Na4RuIrO6 (C2, No. 5); GGA-PBEsol (remark: doubtful: it includes the strain energy of another functional's geometry); formation energy -1.3 eV/atom
vacancy-ordered double perovskite potassium bromoplatinate; DFT-LDA; formation energy -1.3 eV/atom [experiment: formation enthalpy = -1040 kJ/mol (single crystal, 298 K)]
Li15Si4 (I-43d, No. 220); PET-OMAD-S (machine-learned potential); formation energy -0.2 eV/atom [experiment: formation enthalpy = -436 kJ/mol (by scanning calorimetry of its transformation)]
HfTiO4 (P21/m); GGA-PBE (remark: doubtful: it includes the strain energy of another functional's geometry); formation energy -3.2 eV/atom [experiment: HfTiO4 (orthorhombic alpha-PbO2 type, disordered, Pbcn): formation enthalpy = -2034 kJ/mol, or -3.513 eV/atom (powder, 298 K, oxide-melt solution calorimetry with tabulated oxide enthalpies)]
CaNi2Si2 (I4/mmm, No. 139); DFT-LDA; formation energy -0.7 eV/atom
B2 MgLa (Pm-3m); GGA-PBE; formation energy -0.1 eV/atom [experiment: formation enthalpy = -24.3 kJ/mol, or -0.126 eV/atom (β-brass type, 292 K)]
wurtzite Si0.5Ge0.5; SevenNet-l3i5 (machine-learned potential); formation energy 0.0 eV/atom
CdCrTe2 (R3m); GGA-PBEsol; formation energy 0.0 eV/atom
Y3CdGaS7 (P63, No. 173); DFT-LDA; formation energy -1.7 eV/atom
MgZn2O3 (Cm, No. 8); AM05; formation energy -1.8 eV/atom
anatase (titania); RPBE (remark: doubtful: it includes the strain energy of another functional's geometry); formation energy -2.9 eV/atom [experiment: formation enthalpy = -940 kJ/mol (anatase, 298 K)]
WGeSi (I4mm); PET-OMat-S (machine-learned potential); formation energy -0.1 eV/atom
MgBe2PN (C2/m, No. 12); GGA-PBE (remark: doubtful: it includes the strain energy of another functional's geometry); formation energy -0.6 eV/atom
NbVO5 (Cm, No. 8); r2SCAN meta-GGA; formation energy -2.7 eV/atom
L12 AuCu3 (Pm-3m); r2SCAN meta-GGA; formation energy 0.0 eV/atom [experiment: formation enthalpy = -26.8 kJ/mol (L12)]
magnesium tin nitride (P3m1, No. 156); SevenNet-0+D3(BJ) (machine-learned potential); formation energy -0.4 eV/atom
rutile molybdenum(IV) oxide; GGA-PBEsol (remark: doubtful: it includes the strain energy of another functional's geometry); formation energy -1.8 eV/atom [experiment: formation enthalpy = -130 kcal/mol (tetragonal, TiO2 type, 298 K)]
MoSeTe (P-3m1); r2SCAN meta-GGA (remark: doubtful: it includes the strain energy of another functional's geometry); formation energy -0.5 eV/atom
beryllium telluride (F-43m, No. 216); LAK (remark: doubtful: it includes the strain energy of another functional's geometry); formation energy -0.4 eV/atom
Fe2Co3Ni3 (P4mm, No. 99); r2SCAN meta-GGA (remark: doubtful: it includes the strain energy of another functional's geometry); formation energy -0.1 eV/atom
silicon dioxide (P6222, No. 180); SCAN (remark: doubtful: it includes the strain energy of another functional's geometry); formation energy -3.1 eV/atom [experiment: SiO2 (low-temperature quartz, P3121): formation enthalpy = -911.5 kJ/mol (298 K)]
2H-tantalum(IV) sulfide (P63/mmc, No. 194); WC (remark: doubtful: it includes the strain energy of another functional's geometry); formation energy -1.1 eV/atom [experiment: formation enthalpy = -354 kJ/mol (powder, Kubaschewski's thermochemical tables)]
1T-TiSe2 (P-3m1), sheet, 1 layer; PET-MAD-S 1.6 (machine-learned potential) (remark: doubtful: it includes the strain energy of another functional's geometry); formation energy -1.3 eV/atom
BiSbSeTe2 (R3m, No. 160), 2D slab, 1-layer; PBE+D3(BJ); formation energy -0.2 eV/atom